First-principles data

GGA-PBEsol run on CoNiSe4 (P2/m, no. 10), (110) surface plane, thickness t = 5.8 Å finished: work function = 4.91 eV
GGA-PBEsol run on SrBi2O4, nanosheet (remark: doubtful: it includes the strain energy of another functional's geometry) finished: formation energy = -1.70 eV/atom
r²SCAN run on Y4As2S3 (P-6m2) finished: shear modulus (Hill average) = 33.39 GPa, Young's modulus (Hill average) = 86.33 GPa, elastic constant C11 = 122.0 GPa, elastic constant C12 = 58.80 GPa, elastic constant C13 = 31.21 GPa, elastic constant C33 = 138.9 GPa
LDA run on TiTaAl6 (Cmmm, no. 65), neutral titanium-on-tantalum antisite (TiTa), 32-atom simulation cell finished: density of states within about 0.4 eV of the Fermi level = 0.356 states/eV per atom
r²SCAN run on Ta2WMo2 (Fmmm), (010) surface, 4.6 Å film finished: density of states within about 0.2 eV of the Fermi level = 1.136 states/eV per atom
WC run on Pd5Ni (P-3m1, no. 164), (10-10) surface plane, thickness t = 9.6 Å finished: net magnetic moment = 0.41 μB/atom
PET-OMAD-S (machine-learned potential) run on Pt3Se4Te2 (C2/m) (remark: doubtful: it relaxed to a cell whose proportions differ from the given one's by over 8%) finished: volume = 21.5 Å³/atom
GGA-PBEsol run on FeB (Pnma), (001) surface, 4.0 Å film finished: density of states within about 0.2 eV of the Fermi level = 0.411 states/eV per atom, spin polarisation near the Fermi level = -34.14 %, largest spin moment on one atom = 2.314 μB
r²SCAN run on VSnS4 (P2/m, no. 10), antimony replacing tin (Sb_Sn), 1-in-4 replacement (remark: not the ground state) finished: density of states within about 0.4 eV of the Fermi level = 0.412 states/eV per atom, net spin moment of the cell = 0.009 μB, largest spin moment on one atom = 1.175 μB
PET-MAD-S 1.6+D3(BJ) (machine-learned potential) run on BiSbSe2Te (P2/m) finished: bulk modulus = 35 GPa; vs experimental value: BiSbSe2Te (alloy, R-3m): bulk modulus 46.5 GPa (high-pressure X-ray diffraction)
GGA-PBEsol run on AgCuSn (I4/mmm, no. 139), (100) surface plane, thickness t = 4.1 Å finished: density of states within about 0.2 eV of the Fermi level = 0.518 states/eV per atom
GGA-PBE run on Na2LiF3 (P-3m1), neutral F vacancy (next to 3 Li and 3 Na), 24-atom cell (remark: doubtful) finished: net spin moment of the cell = 0.125 μB, largest spin moment on one atom = 0.002 μB
GGA-PBEsol run on alpha-GeSe (Pnma, no. 62), nanosheet, 3-layer finished: ionization energy = 4.58 eV; vs experimental value: GeSe (orthorhombic (GeS-type, Pnma)): ionisation energy 5.47 eV (photoemission)
GGA-PBEsol run on B1 KF, (110) surface plane, thickness t = 9.4 Å finished: ionization energy = 5.63 eV; vs experimental value: KF (Fm-3m): ionisation energy 10.44 eV (photoelectric threshold)
GGA-PBEsol run on Ga2Al3As5 (R3m, no. 160), (11-20) surface plane, thickness t = 8.1 Å finished: computed smallest direct gap = 1.457 eV
SevenNet-l3i5 (machine-learned potential) run on TaNbGa6 (C2/m, no. 12), neutral gallium-site vacancy (VGa) (next to 8 Ga, 2 Nb and 2 Ta), relative to the pure elements, supercell of 24 atoms finished: formation energy = 1.23 eV
r²SCAN run on In5AlP6 (Pmm2, no. 25) finished: hole mass (harmonic mean over directions) = 0.230 m_e
BLYP run on Sn3GeO4, nanosheet (remark: doubtful) finished: ionization energy = 5.12 eV
HSE06@PBE run on Lu2Si2O7 (C2/m, no. 12), (110) surface plane, thickness t = 15.8 Å finished: computed smallest direct gap = 5.952 eV; vs experimental value: bulk Lu2Si2O7 (C2/m): optical gap 7.15 eV (10 K, exciton peak in synchrotron VUV luminescence excitation)
r²SCAN run on Hf6ZrN7 (C2/m) finished: density of states within about 0.4 eV of the Fermi level = 0.298 states/eV per atom
PBE+D3(BJ) run on TaSn2S3Se3 (Cm), sheet, 2 layers finished: density of states within about 0.2 eV of the Fermi level = 0.211 states/eV per atom
PBE+D3(BJ) run on HfZr2Se6 (R-3, no. 148) finished: volume = 24.3 Å³/atom
GGA-PBE run on cubic Li3Sb, (110) surface plane, thickness t = 9.2 Å finished: electron affinity = 2.85 eV; vs experimental value: Li3Sb (hexagonal, P63/mmc): electron affinity 2.9 eV (n-type photocathode)
optB86b-vdW run on β-Ti3Au (Pm-3n), Ag substituting for Au, 1 in 8 finished: density of states within about 0.4 eV of the Fermi level = 1.167 states/eV per atom
GGA-PBEsol run on Ag2CuSn (P2_1/m, no. 11), (100) surface plane, thickness t = 4.9 Å finished: surface energy = 0.79 J/m2
GGA-PBEsol run on Cd4Te2SeS (P-42m, no. 111) finished: mean electron effective mass = 0.05 m_e
GGA-PBEsol run on Y2ScInN4 (C2/m, no. 12), (010) surface plane, thickness t = 8.4 Å finished: surface energy = 2.30 J/m2
PBEsol+D3(BJ) run on zinc-blende GaSb (F-43m, no. 216), neutral antimony-on-gallium antisite (SbGa), 32-atom host supercell, Sb-rich regime (remark: doubtful: it includes the strain energy of another functional's geometry) finished: formation energy = 1.23 eV
PBE+D4 run on Bi2Sb2Se3Te3 (Pm, no. 6) finished: bulk modulus = 39 GPa
r²SCAN run on HfZr2TiO8 (Cmmm, no. 65) finished: lattice constant a = 6.757 Å, lattice constant b = 6.790 Å, lattice constant c = 6.352 Å
PBE+D3 run on SnSSe (P6_3mc, no. 186), neutral sulfur-on-selenium antisite (SSe), +1.6% biaxial strain in the (0001) plane of the ordered structure, 24-atom supercell, referenced to the pure elements finished: formation energy = -0.17 eV
GGA-PBEsol run on L12 TiCo3, (111) surface plane, thickness t = 6.1 Å finished: computed band gap = 0.00 eV